First-principles data

L12 MnPt3; DFT (PBE); net magnetization 1.06 μ_B/atom; vs observed: net moment 1.01 μB/atom (give or take 0.08, on a bulk sample)
tetragonal CsIF4 (I4/mcm, #140); HSE06 hybrid DFT; net magnetization 0.00 μ_B/atom
orthorhombic MnAlBO4 (Pnma, #62); r2SCAN+U; net magnetization 0.00 μ_B/atom
PdCl2 (P-1); r2SCAN+rVV10; net magnetization 0.00 μ_B/atom
triclinic manganese iron cobalt boride (Mn13Fe4Co3B19) (P1, #1); r2SCAN meta-GGA; net magnetization 0.97 μ_B/atom
tetragonal Tl2Sr2CaCu2O8 (I4/mmm, #139); r2SCAN meta-GGA; net magnetization 0.00 μ_B/atom
Cs3CoI5 (P-43m); DFT (PBE); net magnetization 0.33 μ_B/atom
trigonal hafnium titanium telluride (HfTi4Te10) (P-3m1, #164); r2SCAN+D4; net magnetization 0.00 μ_B/atom
cubic TlBaLaWO6 (F-43m, #216); r2SCAN meta-GGA; net magnetization 0.00 μ_B/atom
GdNbO4 (C2/c); r2SCAN+rVV10; net magnetization 0.00 μ_B/atom
trigonal manganese tungsten chloride (Mn3W2Cl12) (P31m, #157); r2SCAN+U+rVV10; net magnetization 0.29 μ_B/atom
cubic radium actinium bismuth oxide (Ra2AcBiO6) (Fm-3m, #225); HSE06 hybrid DFT; net magnetization 0.00 μ_B/atom
tetragonal protactinium cobalt silicide (PaCo2Si2) (P4/nmm, #129); r2SCAN meta-GGA; net magnetization 0.00 μ_B/atom
C15 YIr2; DFT (PBE); net magnetization 0.00 μ_B/atom
LiIrTl2H6 (P-3m1); r2SCAN meta-GGA; net magnetization 0.00 μ_B/atom
orthorhombic thorium iridium silicide (ThIr3Si2) (Imma, #74); r2SCAN meta-GGA; net magnetization 0.05 μ_B/atom